Calculated properties

According to hybrid DFT (HSE06), Bi2 La4 Mn2 O4 Te1 (I4/mmm, #139) has a formation energy from the elements of -2.35 eV atom⁻¹.
At the DFT (r2SCAN) level, C1 Cr2 Pr1 Si2 (P4/mmm, #123) shows a formation energy from the elements of -0.41 eV atom⁻¹.
At the rev-vdW-DF2 level, Ta2Pb2CS2 (R-3m) shows a formation energy from the elements of -0.71 eV atom⁻¹.
At the DFT (r2SCAN) level, Cu1 Ga1 Hg1 Te4 Zn1 (I-4, #82) shows a formation energy from the elements of -0.35 eV atom⁻¹.
According to r2SCAN+rVV10, Be1 Ge2 Y1 (Cmcm, #63) has a formation energy from the elements of -0.47 eV atom⁻¹.
According to DFT (r2SCAN), As2 Cd3 Ga2 P2 S4 Si2 (Pc, #7) has a formation energy from the elements of -0.56 eV atom⁻¹.
According to r2SCAN+rVV10, As1 Bi3 (R-3m, #166) has a formation energy from the elements of 0.02 eV atom⁻¹.
According to r2SCANh, Ni1 O8 Pd3 (R-3m, #166) has a formation energy from the elements of -0.48 eV atom⁻¹.
According to DFT (r2SCAN), F2 V1 (Pa-3, #205) has a formation energy from the elements of -3.03 eV atom⁻¹.
At the r2SCAN+U level, Cu4 O4 Pb1 Sr1 (P2/c, #13) shows a formation energy from the elements of -1.20 eV atom⁻¹.
According to DFT (r2SCAN), Y3O4F (C2/c) has a formation energy from the elements of -3.83 eV atom⁻¹.
At the DFT (r2SCAN) level, NiCu3Ga4Al4 (I-42m) shows a formation energy from the elements of -0.23 eV atom⁻¹.
At the hybrid DFT (HSE06) level, Mg6ZrS8 (Fm-3m) shows a formation energy from the elements of -1.60 eV atom⁻¹.
At the r2SCAN+U level, O4 Pt1 V1 (Cmmm, #65) shows a formation energy from the elements of -1.62 eV atom⁻¹.
According to r2SCAN+U, Mn1 Ni2 O4 (Cmmm, #65) has a formation energy from the elements of -1.51 eV atom⁻¹.
At the DFT-PBEsol level, H1 Mg4 Pt2 (I-42m, #121) shows a formation energy from the elements of -0.57 eV atom⁻¹.
According to r2SCAN+rVV10, Ge1 Os1 Se1 (Pmn2_1, #31) has a formation energy from the elements of -0.18 eV atom⁻¹.
According to r2SCAN+rVV10, Cs1 F14 N1 O2 W2 (P-1, #2) has a formation energy from the elements of -2.50 eV atom⁻¹.
At the r2SCAN+rVV10 level, BiTaSe2 (P-6m2) shows a formation energy from the elements of -0.67 eV atom⁻¹.
At the DFT (r2SCAN) level, siliceous ferrierite (SiO2) (Immm) shows a formation energy from the elements of -3.00 eV atom⁻¹. Experiment gives SiO2 (P3221) a formation enthalpy of -910.6 kJ/mol (298.15 K, CODATA key value).
According to hybrid DFT (HSE06), Cu1 Sc1 Sn1 (F-43m, #216) has a formation energy from the elements of -0.60 eV atom⁻¹.
According to DFT (r2SCAN), Co1 Ni1 Pt1 (P3_112, #151) has a formation energy from the elements of -0.09 eV atom⁻¹.
At the DFT (r2SCAN) level, Cu2GaO4 (R-3m) shows a formation energy from the elements of -1.04 eV atom⁻¹.
According to DFT (r2SCAN), O11 Sn1 Sr1 V2 W1 (Pc, #7) has a formation energy from the elements of -2.51 eV atom⁻¹.